Crystal & Symmetry & System & Functional & Volume [Å^3/atom] & experimental value \\
\hline
Ga3AlPBi3 & Pmm2 & - & DFT-PBEsol & 28.5 & - \\
Ag4Ge2Te5S & Cm & - & vdW-DF2 & 33.8 & - \\
ilmenite-type ZnSnO3 & R-3 & +2.4% uniaxial strain along [0001] & optB88-vdW & 11.9 & - \\
2H-SiC & P63mc & started as wurtzite & GFN1-xTB (tight binding) & 11.3 & volume 10.34 Å³/atom (diffraction) \\